First-principles data

InGaBi2 [R-3m] by LAK → calculated band gap 0.0 eV
fayalite (Fe2SiO4) by PBE+U → magnetic moment 0.0 μB/atom
WC [P63mc], ε_biax = +2.4% in the (0001) plane by LDA → lattice constant a 3.609 Å, lattice constant c 8.437 Å, density 13.67 g/cm³, mean distance to the nearest neighbour 2.063 Å, shortest distance from C to its first shell of neighbours 2.039 Å, longest distance from C to its first shell of neighbours 2.124 Å [experiment: unstrained WC (α, hexagonal, P-6m2): density = 15.7 g/cm³ (293 K)]
ZrO2 [Pbcn] by SevenNet-0 (machine-learned potential) → volume 13 Å³/atom [experiment: ZrO2 (P21/c): volume = 11.74 Å³/atom (diffraction)]
Cr3Ge [Pm-3m], ε_biax = -2.25% in the (111) plane by PBE → calculated band gap 0.0 eV [experiment: unstrained Cr3Ge (A15, Pm-3n): band gap = 0 eV (a metal, no gap)]
Nb2MnCo3 [P63/mmc] by WC → magnetic moment 0.2 μB/atom
CdHgZnS3 [Imm2], shear strain of +6.75% between the [001] and [100] directions by Stillinger-Weber (force field) → energy relative to the unstrained cell 10.52 meV/atom, shear stress 2.287 GPa
1T-TaSe2, ε_biax = -0.75% in the (0001) plane by PBE+D3(BJ) → density of states within about 0.2 eV of the Fermi level 0.467 states/eV per atom, mean Fermi velocity 5.971 10⁵ m/s, energy relative to the unstrained cell 1.472 meV/atom, mean in-plane stress, positive in tension -1.247 GPa
Sc2InN3 [P-3m1], ε_biax = -2.4% in the (0001) plane by PBE → strain normal to the (0001) plane 1.201 %
In4GaPAs4 [I4mm], +2.25% biaxial (001) strain at constant perpendicular cell length by PBE → calculated band gap 0.0 eV
GaAlSb2 [Cm], -0.8% [001] uniaxial strain by r2SCAN+rVV10 → calculated smallest direct gap 0.624 eV
La2CdMoO6 [R-3], -3% biaxial strain in the (0001) plane, other dimensions held by PBEsol → density of states within about 0.2 eV of the Fermi level 0.401 states/eV per atom, spin polarisation near the Fermi level 99.99 %, largest spin moment on one atom 0.911 μB, mean in-plane stress, positive in tension -12.88 GPa
NiAgIn4 [I422], +1% biaxial (001) strain at constant perpendicular cell length by PBE → density of states within about 0.2 eV of the Fermi level 0.511 states/eV per atom, energy relative to the unstrained cell 1.955 meV/atom, mean in-plane stress, positive in tension 1.405 GPa
Ni2In2O5 [Cmc21] by PBE+U → magnetic moment 0.4 μB/atom
MgGeNP [P3m1], -1% uniaxial strain along [11-20] by optB88-vdW → electron effective mass 0.32 m_e
Ti2MoIrSi4 [Pm], -4.5% biaxial strain in the (001) plane by PBE (remark: doubtful: the average over energy may be far from the value at the Fermi level itself, and can even change the other way) → density of states within about 0.2 eV of the Fermi level 0.487 states/eV per atom